Computed values

Compound, Symmetry, Functional, Result, experiment
Ag2ZnGeTeS3, Cm, HSE, calculated min. direct gap 1.10 eV, -
ZrSnTe4, Cmc21, r²SCAN, calculated min. direct gap 0.56 eV, -
ordered PbZr0.5Ti0.5O3, P4mm, r²SCANh, calculated min. direct gap 4.02 eV; calculated band gap including spin-orbit coupling 3.23 eV; ρ_calc 7.88 g/cc; energy relative to the most stable decomposition products 24 meV atom⁻¹, -
dichlorodifluoromethane, Fdd2, HSE, calculated min. direct gap 7.23 eV, -
zirconium diselenide, P-3m1, HSE06+D3, calculated min. direct gap 1.56 eV; ρ_calc 5.81 g/cc; energy relative to the most stable decomposition products -86 meV atom⁻¹, "smallest direct gap = 1.61 eV, density = 5.48 g/cm³ (hexagonal)"
CsGdS4, P4/nbm, HSE, calculated min. direct gap 2.33 eV, -
columbite-type cadmium metavanadate, -, HSE, calculated min. direct gap 3.74 eV, -
CdIn4Sb4S, R3m, HSE, calculated min. direct gap 0.29 eV, -
CaThNb2O8, C2, HSE, calculated min. direct gap 5.50 eV; calculated band gap including spin-orbit coupling 5.23 eV, -
La3YSc4O12, Pm, HSE, calculated min. direct gap 5.92 eV; calculated band gap including spin-orbit coupling 5.91 eV, -
Ca2CdN2, I4/mmm, r²SCAN+rVV10, calculated min. direct gap 1.07 eV, -
orthorhombic Y2TiO5, Pnma, r²SCAN+rVV10, calculated min. direct gap 4.03 eV, -